Computed values

SOGGA11 gives Cu$_2$GaTi (F$\bar{4}$3m, No. 216) a formation energy of -0.18 eV/atom. HSE06 gives CLaSc (Pmmn, No. 59) a theoretical band gap of 0.00 eV. SevenNet-l3i5 (machine-learned potential) predicts that LaPtGa2Al (Imm2) has a bulk modulus of 88 GPa. HSE06 predicts that Al$_2$Ga$_4$P$_5$Sb (P3m1, No. 156) has a lowest optical phonon at the zone centre (negative if imaginary) of 42.93 cm⁻¹. r2SCAN+rVV10 predicts that BrGeI (C2/m, No. 12) has a mean distance from the Ge site to its 6 nearest neighbours of 2.910 Å. LDA predicts that tungsten digermanide (I4/mmm, No. 139) has a density of states within about 0.2 eV of the Fermi level of 0.281 states/eV per atom and a mean Fermi velocity of 4.645 10⁵ m/s. r2SCAN+rVV10 gives ZrCo3Al2 (P4/mmm) a theoretical band gap of 0.00 eV. PBEsol predicts that Ag$_3$AlSn$_2$Sr$_6$ (C2, No. 5) (+2% uniaxial strain parallel to [001]) has a lowest optical phonon at the zone centre (negative if imaginary) of 39.09 cm⁻¹. rigid-ion Morse (force field) gives strontium zincate (Pnma, No. 62) (at 4 GPa) a volume of 13.4 Å³/atom. In the lab, SrZnO2 (Pnma) at ambient pressure shows a volume of 13.90 Å³/atom (diffraction). HSE06 predicts that CGe$_3$Si$_6$ (Cm, No. 8) has an electron effective mass of 0.28 m_e. PET-MAD-S 1.6 (machine-learned potential) gives Au$_4$KRbTe$_4$Tl$_2$ (C2/m, No. 12) a shear modulus (Hill average) of 15.29 GPa, a Young's modulus (Hill average) of 39.66 GPa, a highest zone-centre vibration of the computed cell of 152.3 cm⁻¹, an energy of mixing from KTlAu2Te2 and RbTlAu2Te2 in the P-3m1 structure of 1.353 meV/atom, a Poisson's ratio (Hill average) of 0.297 and a longitudinal speed of sound in a polycrystal of 2.563 km/s. PET-OMAD-S (machine-learned potential) predicts that NbPt (P4/mmm, No. 123) has a volume of 15.8 Å³/atom. HSE06 gives AlCoMn (P4/nmm, No. 129) a magnetic moment of 1.89 μB/atom. PET-OMat-S (machine-learned potential) predicts that Mg$_4$RbSb$_3$ (P4/mmm, No. 123) has a lowest optical phonon at the zone centre (negative if imaginary) of 32.81 cm⁻¹, a mean lattice thermal conductivity at 300 K of 1.024 W/(m K), a lattice thermal conductivity across the c axis at 300 K of 1.383 W/(m K), a lattice thermal conductivity along the c axis at 300 K of 0.304 W/(m K) and a mean lattice thermal conductivity at 300 K with a single isotope of each element of 1.057 W/(m K). PET-OMat-S (machine-learned potential) predicts that AlMn$_5$ (P4/mmm, No. 123) has a volume of 11.7 Å³/atom. PBEsol gives orthorhombic zirconium(IV) molybdate (-1% uniaxial strain parallel to [001]) an energy relative to the unstrained cell of 0.545 meV/atom and a uniaxial stress, positive in tension of -0.955 GPa. r2SCAN gives B$_2$GeMo$_4$Sn (P$\bar{6}$m2, No. 187) a resistivity at 300 K of 29.9 μΩ cm. r2SCAN predicts that Cs2PoBr2Cl4 (I4/mmm) has a density of 4.052 g/cm³, a mean distance to the nearest neighbour of 2.918 Å, a lattice constant a of 7.711 Å, a lattice constant c of 10.70 Å, a mean distance from Br to its nearest neighbour of 2.767 Å and a mean distance from Cl to its nearest neighbour of 2.616 Å. MACE-MPA-0 (machine-learned potential) gives AgLi$_2$S$_4$Sb (I$\bar{4}$2m, No. 121) a bulk modulus of 32 GPa. r2SCAN predicts that MnGa4 (Im-3m) (at 8 GPa) has a theoretical band gap of 0.00 eV. Experiment gives MnGa4 (Im-3m) at ambient pressure a band gap of 0 eV (a metal, no gap). r2SCAN gives ordered Zr$_{0.5}$Hf$_{0.5}$Ru (P4/mmm, No. 123) a density of states within about 0.2 eV of the Fermi level of 0.201 states/eV per atom, a mean Fermi velocity of 5.878 10⁵ m/s, a Drude plasma energy (mean over directions) of 4.258 eV, a Drude plasma energy (in the basal plane) of 4.273 eV, a Drude plasma energy (along c) of 4.227 eV and a resistivity times mean free path, ρλ (mean over directions) of 21.21 10⁻¹⁶ Ω m². r2SCAN gives Ag2Au2SnPbO4 (C2) (-0.5% biaxial strain in the (001) plane) (remark: doubtful) a mean electronic relative permittivity of 7.833 and a long-wavelength refractive index (mean over directions) of 2.799. SCAN predicts that AlB$_2$Sb$_3$ (P3m1, No. 156) (remark: doubtful: the gap is so narrow that the bands may be crossed or inverted) has a theoretical band gap of 0.07 eV. r2SCAN predicts that CaSnTe2 (P4/mmm) (-3% biaxial strain in the (001) plane) has a strain normal to the (001) plane of 0.626 %.